Calculations on HgCd₂SnS₄ (Cmmm) with r2SCAN meta-GGA yield an atomic volume of 21.3 Å3/atom.
Calculations on ScRh₄Ga₃ (R3̄m) with DFT (PBEsol) yield an atomic volume of 14.0 Å3/atom.
With DFT (PBEsol), we obtain for TiPtO₄ (Imm2) an atomic volume of 10.6 Å3/atom.
With DFT (PBEsol), we obtain for CdZn2STe2 (C222) (-1% biaxial strain in the (001) plane) an atomic volume of 23.7 Å3/atom.
With PET-MAD-S 1.6 (machine-learned potential), we obtain for Sc₄AsSb₂Bi (P2/m) (at 1 GPa) an atomic volume of 24.2 Å3/atom.
With DFT (PBEsol), we obtain for L1₂-ordered Pt₃Ag (uniaxially strained by +0.5% along [110]) an atomic volume of 15.3 Å3/atom. Measurements on unstrained Pt3Ag (Pm-3m) find a volume of 14.83 Å³/atom (diffraction).
Calculations on Nb6Cr2Sn (Imm2) with rMS-RPBEl yield an atomic volume of 16.8 Å3/atom.
Calculations on ScPdSn₂ (P4/nmm) with PET-OMat-S (machine-learned potential) yield an atomic volume of 21.3 Å3/atom.
Calculations on Ge2Si (P-62m) with SevenNet-0 (machine-learned potential) yield an atomic volume of 18.3 Å3/atom.
Calculations on Bi₃Se₄ (R3̄m) (uniaxially strained by +1% along [0001]) with r2SCAN+D3(BJ) yield an atomic volume of 29.3 Å3/atom. In the lab, unstrained Bi3Se4 (R-3m) shows a volume of 29.67 Å³/atom (diffraction).
Calculations on Pb₅CdSe₃Te₃ (P3m1) with DFT (PBEsol) yield an atomic volume of 29.5 Å3/atom.
With r2SCAN meta-GGA, we obtain for Ag3Rh3Cu6Al4 (Cm) an atomic volume of 13.6 Å3/atom.